{"compound": "GaVO4", "space_group": "I41/a, No. 88", "method": "PBEsol", "remark": "without LO-TO splitting", "highest Γ-point phonon frequency [cm-1]": 842}
{"compound": "Mg5Pd4Fe", "space_group": "P4/mmm, No. 123", "method": "MACE-MPA-0 (machine-learned potential)", "remark": "doubtful: it relaxed to a cell whose proportions differ from the given one's by over 8%; without LO-TO splitting", "highest Γ-point phonon frequency [cm-1]": 280}
{"compound": "Gd2MoO2", "space_group": "I4/mmm, No. 139", "method": "PET-OMat-S (machine-learned potential)", "remark": "without LO-TO splitting", "highest Γ-point phonon frequency [cm-1]": 464}
{"compound": "MnGa2BiO8", "space_group": "Cmmm, No. 65", "method": "PET-OMat-S (machine-learned potential)", "remark": "without LO-TO splitting", "highest Γ-point phonon frequency [cm-1]": 698}
{"compound": "AgRbSn2O3", "space_group": "R-3m, No. 166", "method": "MACE-MPA-0 (machine-learned potential)", "remark": "without LO-TO splitting", "highest Γ-point phonon frequency [cm-1]": 605}
{"compound": "Ti2Nb2AgCu5", "space_group": "P4mm", "method": "PET-OMat-S (machine-learned potential)", "remark": "without LO-TO splitting", "highest Γ-point phonon frequency [cm-1]": 271}
{"compound": "C18H16N2O4", "space_group": "P-1", "system": "at 1.5 GPa", "method": "PET-OMat-S+D3(BJ) (machine-learned potential)", "remark": "without LO-TO splitting", "highest Γ-point phonon frequency [cm-1]": 3171}
{"compound": "C2H4N2S2", "space_group": "P21/c, No. 14", "system": "at 1 GPa", "method": "r2SCAN+D3(BJ)", "remark": "without LO-TO splitting", "highest Γ-point phonon frequency [cm-1]": 3209}
{"compound": "ordered Cs0.5K0.5HI2", "space_group": "I422, No. 97", "method": "PET-MAD-S 1.6 (machine-learned potential)", "remark": "without LO-TO splitting", "highest Γ-point phonon frequency [cm-1]": 842}
{"compound": "Ag2CuPbSe4", "space_group": "I-4", "method": "SevenNet-l3i5 (machine-learned potential)", "remark": "without LO-TO splitting", "highest Γ-point phonon frequency [cm-1]": 184}
{"compound": "Pd2NiIn", "space_group": "P4/mmm", "method": "PBEsol", "remark": "without LO-TO splitting", "highest Γ-point phonon frequency [cm-1]": 218}
{"compound": "CsHI2", "space_group": "I4/mcm, No. 140", "method": "SevenNet-0 (machine-learned potential)", "remark": "without LO-TO splitting", "highest Γ-point phonon frequency [cm-1]": 711}
{"compound": "NaBi2S3F", "space_group": "P21/m, No. 11", "method": "PET-MAD-S 1.6 (machine-learned potential)", "remark": "without LO-TO splitting", "highest Γ-point phonon frequency [cm-1]": 310}
{"compound": "Y4ZrN5", "space_group": "I4/m, No. 87", "method": "PET-OMAD-S (machine-learned potential)", "remark": "without LO-TO splitting", "highest Γ-point phonon frequency [cm-1]": 511}
{"compound": "CoAu2Ni2", "space_group": "I4mm", "method": "EAM (force field)", "remark": "without LO-TO splitting", "highest Γ-point phonon frequency [cm-1]": 241}
{"compound": "Cs4Cu2PBi", "space_group": "Amm2, No. 38", "method": "PBEsol", "remark": "without LO-TO splitting", "highest Γ-point phonon frequency [cm-1]": 364}
{"compound": "Ni2CoSi", "space_group": "F-43m, No. 216", "method": "MACE-MPA-0 (machine-learned potential)", "remark": "without LO-TO splitting", "highest Γ-point phonon frequency [cm-1]": 279}
{"compound": "ordered Cs0.5K0.5GeAs", "space_group": "P3m1, No. 156", "method": "PBEsol", "remark": "without LO-TO splitting", "highest Γ-point phonon frequency [cm-1]": 250}
{"compound": "ferruccite (NaBF4)", "method": "PBEsol", "remark": "without LO-TO splitting", "highest Γ-point phonon frequency [cm-1]": 1086}
{"compound": "CaLaAlSn", "space_group": "Amm2, No. 38", "method": "HSE06", "remark": "without LO-TO splitting", "highest Γ-point phonon frequency [cm-1]": 251}
{"compound": "UFe3B2", "space_group": "P6/mmm", "method": "CHGNet 0.3.0 (machine-learned potential)", "remark": "without LO-TO splitting", "highest Γ-point phonon frequency [cm-1]": 503}
{"compound": "LaV2Si2C", "space_group": "P4/mmm", "method": "PET-MAD-S 1.6 (machine-learned potential)", "remark": "without LO-TO splitting", "highest Γ-point phonon frequency [cm-1]": 592}
{"compound": "CsRbK4I6", "space_group": "C2/m, No. 12", "method": "PET-OMat-S (machine-learned potential)", "remark": "without LO-TO splitting", "highest Γ-point phonon frequency [cm-1]": 116}
{"compound": "PdNi6Au2In3", "space_group": "P3m1", "method": "PET-OMat-S (machine-learned potential)", "remark": "without LO-TO splitting", "highest Γ-point phonon frequency [cm-1]": 254}
{"compound": "Nb8Ni3Ru", "space_group": "C2/m, No. 12", "method": "PBEsol", "remark": "without LO-TO splitting", "highest Γ-point phonon frequency [cm-1]": 261}
{"compound": "Cu3Ag", "space_group": "Pmmn, No. 59", "method": "MACE-MPA-0 (machine-learned potential)", "remark": "without LO-TO splitting", "highest Γ-point phonon frequency [cm-1]": 206}
{"compound": "rock-salt InP", "space_group": "Fm-3m, No. 225", "method": "LDA", "remark": "without LO-TO splitting", "highest Γ-point phonon frequency [cm-1]": 176, "experimental value": "InP (zinc blende, F-43m): highest zone-centre phonon 302 cm⁻¹ (confocal micro-Raman)"}
{"compound": "MgZrIn", "space_group": "P4/nmm, No. 129", "method": "PBEsol", "remark": "without LO-TO splitting", "highest Γ-point phonon frequency [cm-1]": 218}
{"compound": "Cr2InTaO6", "space_group": "R3, No. 146", "method": "PET-OMat-S (machine-learned potential)", "remark": "without LO-TO splitting", "highest Γ-point phonon frequency [cm-1]": 709}
{"compound": "In2Al4N5P", "space_group": "P3m1, No. 156", "method": "MACE-MPA-0 (machine-learned potential)", "remark": "without LO-TO splitting", "highest Γ-point phonon frequency [cm-1]": 748}
{"compound": "ordered HfSi0.5Ge0.5O4", "space_group": "Cmmm, No. 65", "method": "MACE-MPA-0 (machine-learned potential)", "remark": "without LO-TO splitting", "highest Γ-point phonon frequency [cm-1]": 802}
{"compound": "PAt3", "space_group": "R-3, No. 148", "method": "PET-MAD-S 1.6+D3(BJ) (machine-learned potential)", "remark": "doubtful: it relaxed to a cell whose proportions differ from the given one's by over 8%; without LO-TO splitting", "highest Γ-point phonon frequency [cm-1]": 284}